formula; symmetry; case; experiment; theory; remark; result
Mg2Hg2STe3; Pmm2, no. 25; -; -; MACE-MPA-0 (machine-learned potential); without LO-TO splitting; highest phonon wavenumber at q = 0 (without LO–TO splitting) 305 cm-1
CsAlSi; P-6m2, no. 187; -; -; r2SCAN meta-GGA; -; lowest zone-center optical phonon frequency (negative if imaginary) 70.95 cm-1
Ca6Se3O2; C2/m, no. 12; +0.5% isotropic strain within the (001) plane; -; r2SCANh; -; average volume per atom 22.8 Å³ per atom
LaAuSn; P63mc; -; a = 4.738, c = 7.863 Å (LiGaGe-type hexagonal, single crystal, 296 K, single-crystal XRD); DFT (PBEsol); -; "lattice constant a 4.752 Å; lattice constant c 7.745 Å; density 9.967 g/cc; ⟨dNN⟩ 2.921 Å"
Au5Ag; Cmmm; -1% uniaxial strain along [010]; -; r2SCAN meta-GGA; without LO-TO splitting; highest phonon wavenumber at q = 0 (without LO–TO splitting) 146 cm-1
PbScO2F; P21/m, no. 11; -; -; DFT (PBEsol); doubtful; lattice constant a 4.970 Å
Ba2Y2LiAg3; I4mm, no. 107; uniaxially strained by -1% along [001]; -; r2SCAN meta-GGA; -; "lattice constant a 5.434 Å; lattice constant c 15.63 Å; density 5.635 g/cc; ⟨dNN⟩ 3.177 Å; min. Ag–1NN distance 3.045 Å; maximum first-shell Ag–neighbour separation r_max 3.846 Å"
GdLiO2; R-3m, no. 166; -; -; DFT (PBEsol); without LO-TO splitting; highest phonon wavenumber at q = 0 (without LO–TO splitting) 777 cm-1
HfTiRh6; P4/mmm, no. 123; -; -; BEEF-vdW; -; formation energy per atom -0.68 eV/atom
ScZnCoGa; F-43m, no. 216; -; -; DFT (PBEsol); -; "lowest zone-center optical phonon frequency (negative if imaginary) 104.2 cm-1; e-ph coupling constant 0.639; electronic MFP λe (T = 300 K) 2.526 nm"
Ti2Sn; I4/mmm, no. 139; -; Ti2Sn (P63/mmc): volume = 17.81 Å³/atom (diffraction); r2SCAN meta-GGA; -; average volume per atom 18.3 Å³ per atom
Cs2BiOF5; I4mm, no. 107; -; -; DD-RSH-CAM; -; calculated band gap 7.40 eV
SrPbF6 (strontium hexafluoroplumbate); Fm-3m, no. 225; -; -; HSE06 hybrid DFT; -; calculated band gap 6.18 eV
stannite Cu2HgSiTe4; I-42m; +2% biaxial strain in the (110) plane; -; HISS+SOC; -; average volume per atom 28.6 Å³ per atom
Ti2PdAl3; R-3m, no. 166; -; -; EAM (force field); doubtful: it relaxed to a cell whose proportions differ from the given one's by over 8%; lowest zone-center optical phonon frequency (negative if imaginary) -72.88 cm-1
Hg3NI3; Pm, no. 6; -; -; r2SCAN meta-GGA; doubtful: the gap is so narrow that the bands may be inverted; directional harmonic mean hole mass ⟨1/mh*⟩⁻¹ 0.738 m_0